DFT results

Task: estimate the HSE06@PBE result for the Ba₂AgSb(110) surface (space group No. 225) (8.9 Å film) (remark: doubtful: the step to a band edge, which was taken from another method's bands, may not hold here).
Answer: theoretical energy gap 0.52 eV

Task: estimate the PBEsol result for the CdO(110) surface (space group No. 216) (7.2 Å film).
Answer: theoretical energy gap 0.60 eV
As measured, bulk CdO (phase not stated) has a band gap of 0.84 eV (low-temperature data where available).

Q: What does HSE06 give for the Al₂NP(11-20) surface (space group No. 156) (5.2 Å film)?
A: The theoretical energy gap is 2.31 eV.

Task: estimate the AM05 result for AgAsO₂ (space group No. 5).
Answer: theoretical energy gap 2.31 eV

Q: What does LDA give for NaHg2 (space group P6/mmm)?
A: The theoretical energy gap is 0.00 eV.
Experiment gives it a band gap of 0 eV (hexagonal, a metal, no gap).

Q: What does rSCAN give for the (001) surface of LiF (space group Fm-3m) (22.0 Å film)?
A: The theoretical energy gap is 7.73 eV.
In experiments on bulk LiF (Fm-3m), the band gap is 14.2 eV (bulk).

Q: What does HSE06@PBE give for the BeZnO₂(110) surface (space group No. 122) (9.1 Å film)?
A: The theoretical energy gap is 4.41 eV.

Q: What does HSE06@PBE give for an isolated sheet of ZnPS₃ (space group No. 12) (1 layer)?
A: The theoretical energy gap is 3.36 eV.
As measured, bulk ZnPS3 (C2/m) has a band gap of 3.3 eV (optical absorption).

Task: estimate the LAK result for an isolated sheet of WMoS₄ (space group No. 51) (3 layers).
Answer: theoretical energy gap 1.16 eV
Experiment gives WMoS4 (alloy, P63/mmc) a band gap of 2.2 eV (1 layer, 300 K, scanning tunnelling spectroscopy).

Q: What does PW91 give for the TaNbC₂(11-20) surface (space group No. 187) (6.2 Å film)?
A: The theoretical energy gap is 0.00 eV.

Task: estimate the HSE06@PBE result for an isolated sheet of WMoS₃Se (space group No. 8) (3 layers).
Answer: theoretical energy gap 1.08 eV

Task: estimate the PBEsol result for the In₄AlSb₅(100) surface (space group No. 44) (6.9 Å film) (remark: doubtful: the gap is so narrow that the bands may be crossed or inverted).
Answer: theoretical energy gap 0.14 eV

Task: estimate the RPBE result for an isolated sheet of FePS₃.
Answer: theoretical energy gap 0.00 eV

Q: What does PBE+D3(BJ) give for Mo₂SSe₃ (space group No. 12)?
A: The theoretical energy gap is 0.67 eV.

Task: estimate the HSE06@PBE result for an isolated sheet of BiSbSe₂Te (space group No. 160) (2 layers).
Answer: theoretical energy gap 0.94 eV
Experiment gives bulk BiSbSe2Te (alloy, R-3m) a band gap of 0.26 eV (5 K, onset of infrared transmittance).

Task: estimate the HSE06@PBE result for zinc-blende InP (space group No. 216).
Answer: theoretical energy gap 1.33 eV
In the lab, it shows a band gap of 1.3 eV (300 K).

Q: What does HSE06 give for Al5InAs5P (space group Cm)?
A: The theoretical energy gap is 2.15 eV.

Q: What does PBE0@PBE give for wurtzite ZnO (space group P63mc)?
A: The theoretical energy gap is 3.20 eV.
When it is measured, the band gap is 3.37 eV (powder, 10 K, photoluminescence).

Q: What does PBEsol give for SnSiO₄ (space group No. 65)?
A: The theoretical energy gap is 2.06 eV.

Q: What does mBJ give for YLuSiGeO₇ (space group No. 1)?
A: The theoretical energy gap is 6.74 eV.

Task: estimate the PBE0@PBE result for the In₂GaN₃(100) surface (space group No. 36) (15.6 Å film).
Answer: theoretical energy gap 1.82 eV

Task: estimate the PBE+D3 result for GaH₃ (space group No. 227).
Answer: theoretical energy gap 0.27 eV

Q: What does PBEsol give for SnGeO₄ (space group No. 109)?
A: The theoretical energy gap is 0.74 eV.

Q: What does PBE give for the Cu₂Al₃(10-10) surface (space group No. 164) (3.6 Å film)?
A: The theoretical energy gap is 0.00 eV.